DFT results

WCo6Ga in Fm-3m, No. 225 was studied in r²SCAN, where its K0 equals 200 GPa.
Within r2SCAN+rVV10, ZnSnN2 in P31m is found to have a ρ_calc of 6.57 g/cm3, an energy relative to the most stable decomposition products of 28 meV atom⁻¹ and an atomisation energy per atom of 3.81 eV atom⁻¹.
Within the study of a defect (r2SCAN, against HSE06's band edges), H at an interstitial site (H_i) in Ga3Al4SbAs6 in R3, No. 146 is found to have a defect formation energy for a midgap Fermi level, minimized over the allowed atomic chemical potentials of 1.70 eV.
Within r²SCAN, DyGaO3 (dysprosium orthogallate) in P63cm, No. 185 (remark: 4f moments left out) is found to have a magnetic moment of 0.00 μB per atom.
The (100) surface of Sr4Ru7Sb8 in Pmma (slab: large) was studied in RPBE, where its H adsorption energy (RPBE) equals -0.17 eV, its RPBE Ead(CH3) equals 0.58 eV and its E_ads(H) − E_ads(CH3) (RPBE) equals -0.75 eV.
Within r2SCAN+rVV10, MgIn4 in I4/mmm is found to have a formation enthalpy of -0.05 eV atom⁻¹.
Within HSE06+D3, BiTi6S13Cl in P3, No. 143 is found to have a calculated band gap Eg of 1.22 eV.
V2O5 in C2/m was studied in HSE, where its calculated band gap Eg equals 3.64 eV. Measurements on V2O5 (layered bulk V2O5, Pmmn) find an optical gap of 2.35 eV (optical measurement from earlier literature).
NaY2Rh2O7 in Cmc21, No. 36 was studied in r2SCAN+rVV10, where its formation enthalpy equals -2.27 eV atom⁻¹.
Within r²SCAN, La3AlHf5Se3S10 in C2/m, No. 12 is found to have a formation enthalpy of -1.88 eV atom⁻¹.
Within r²SCAN, V13In2 in P4/mmm is found to have a magnetic moment of 0.00 μB per atom.
YNi4B (0001) in P6/mmm, No. 191 (no spin) was studied in r²SCAN, where its E_surf equals 2.04 J/m².
Within r²SCAN, Hf2Zr5B4N4 (01-18) in R-3m, No. 166 is found to have an E_surf of 2.50 J/m².
Within r²SCAN, Sc6ThHf7N14 in R-3, No. 148 is found to have a formation enthalpy of -2.02 eV atom⁻¹.
Within r2SCAN+rVV10, Li3BiZn2O6 in Fddd is found to have a ρ_calc of 6.36 g/cm3, an energy relative to the most stable decomposition products of 12 meV atom⁻¹ and an atomisation energy per atom of 4.01 eV atom⁻¹.
Within r²SCAN, ScNiAl in P-62m is found to have an RMS Fermi velocity vF,rms of 3.86 10⁵ m/s.
Within HSE, T′-La2PdO4 is found to have a calculated lowest direct bandgap of 1.34 eV.
Within a search for surface states (r2SCAN), β-silicon carbide is found to have a calculated total extent of surface states into the band gap of 1.10 eV, a calculated band gap narrowing due to occupied surface states of 0.54 eV and a calculated band gap narrowing due to unoccupied surface states of 0.57 eV.
Within r2SCAN+rVV10, GaGe3 in I-42d, No. 122 is found to have a formation enthalpy of 0.09 eV atom⁻¹.
The (131) surface of Fe3Co2B2 in Cmmm was studied in r²SCAN, where its E_surf equals 2.62 J/m².
Within HSE, Sn2(OH)Cl2F3 in C2/m, No. 12 is found to have a calculated lowest direct bandgap of 4.45 eV.
Tl2Ge4O9 in P63/m was studied in r²SCAN, where its K0 equals 86 GPa.
Within band alignment in G0W0 (on r2SCAN's bands), the (100) surface of AlSbO4 in I41md is found to have a G₀W₀ ionisation potential (IP) of 9.83 eV and an E_vac − E_CBM (G0W0, most stable face) of 5.41 eV.
Interstitial H in ZnBeTe2 in P-4m2 was studied in r2SCAN, against HSE06's band edges, where its donor ionization energy ΔED from the conduction band edge equals 1.70 eV, its acceptor ionization energy equals 0.84 eV, its deepest defect transition level, from the nearer of the VBM and CBM equals 0.84 eV and its formation energy of H_i⁺ at the VBM equals 1.41 eV.